According to HSEsol, monoclinic Al₂InGaTeSe₃ in Cm has a calculated band-gap energy of 1.56 eV.
According to PBE, orthorhombic Li₂CdSiO₄ in C222₁ has a D_calc of 3.748 g/cm3, an average nearest-neighbour interatomic distance of 1.802 angstrom, an a of 7.488 angstrom, a lattice parameter b of 8.088 angstrom, a c-axis lattice parameter of 6.389 angstrom and an average distance from Si to its 4 nearest neighbors of 1.658 angstrom.
At the PBEsol level, tetragonal beta-Bi₂O₃ (001) (11.1 Å thick) shows a VBM depth below vacuum of 6.57 eV.
According to PBEsol, rutile MoO₂ in P4₂/mnm has a magnetization M of 0.62 Bohr magnetons per atom.
Measurements on bulk SiO2 (P42/mnm) find an optical gap of 8.75 eV (single crystal, 290 K, optical absorption threshold). According to PBE, tetragonal SiO₂ (110) in I-4 (18.8 Å thick) has a calculated lowest direct bandgap of 3.790 eV.
At the PBEsol level, trigonal TiSiC₂ in P3m1 shows an a of 3.179 angstrom and a c-axis lattice parameter of 15.91 angstrom.
According to PBE, a neutral O vacancy (site 3 of 6) in Hf2ZrMoO8 in Amm2 (24-atom cell) has an average outward relaxation of the first-neighbor shell around the defect of -0.086 angstrom and a largest host-atom relaxation distance of 0.206 angstrom.
According to PBEsol, WZ AlAs (11-20) (4.0 Å thick) has an average nearest-neighbour interatomic distance of 2.402 angstrom, a vertical distance between the film's topmost and bottommost nuclei of 2.449 angstrom and a minimum distance between any two atoms of 2.402 angstrom.